{"formula": "intermetallic Ag₂CuAl₉", "sg": "P3̄m1, #164", "xc": "HSE06 hybrid DFT", "bulk modulus [GPa]": 88}
{"formula": "Pb₂SiC", "sg": "P3m1, #156", "xc": "HSE06 hybrid DFT", "lowest optical phonon at the zone centre (negative if imaginary) [cm⁻¹]": -32.34}
{"formula": "VCo3Se4", "sg": "P-43m", "xc": "DFT-LDA", "density of states within about 0.2 eV of the Fermi level [states/eV per atom]": 0.602, "shear modulus (Hill average) [GPa]": 22.91, "Young's modulus (Hill average) [GPa]": 61.56, "elastic constant C11 [GPa]": 105.8, "elastic constant C12 [GPa]": 45.28, "elastic constant C44 [GPa]": 19.00}
{"formula": "intermetallic Fe₂Cu₃", "sg": "I4/mmm, #139", "xc": "DFT (PBEsol)", "elastic constant C13 [GPa]": 153.5, "elastic constant C33 [GPa]": 230.9, "elastic constant C44 [GPa]": 111.7, "largest spin moment on one atom [μB]": 2.526, "Poisson's ratio (Hill average)": 0.330, "longitudinal speed of sound in a polycrystal [km/s]": 5.388}
{"formula": "intermetallic NbAu₃", "sg": "P4/mmm, #123", "xc": "PET-MAD-S 1.6 (machine-learned potential)", "formation energy [eV per atom]": -0.1}
{"formula": "Na3BiS4", "sg": "I-42m", "xc": "DFT (PBEsol)", "lowest optical phonon at the zone centre (negative if imaginary) [cm⁻¹]": 56.64}
{"formula": "NaLiCdSiS2Se2", "sg": "P1", "xc": "HISS", "computed band gap [eV]": 3.2}
{"formula": "intermetallic TiVW₂", "sg": "Cmmm, #65", "xc": "HSEsol", "computed band gap [eV]": 0.0}
{"formula": "indium bismuth selenide In₂Bi₂Se₅", "sg": "P3̄m1, #164", "case": "ε_biax = -1.5% in the (0001) plane", "xc": "BEEF-vdW", "volume [Å³ per atom]": 29}
{"formula": "Ru2Rh4In5Ga", "sg": "I4mm", "case": "+2% uniaxial strain along [110]", "xc": "PET-MAD-S 1.6 (machine-learned potential)", "remark": "without LO-TO splitting", "highest zone-center phonon [cm⁻¹]": 228}
{"formula": "tungsten diphosphide", "sg": "Immm, #71", "experiment": "WP2 (Cmc21): volume 14.64 Å³/atom (diffraction)", "xc": "r²SCAN+rVV10", "volume [Å³ per atom]": 15}
{"formula": "intermetallic WCu₄", "sg": "C2/m, #12", "xc": "r2SCAN meta-GGA", "density of states within about 0.4 eV of the Fermi level [states/eV per atom]": 0.429}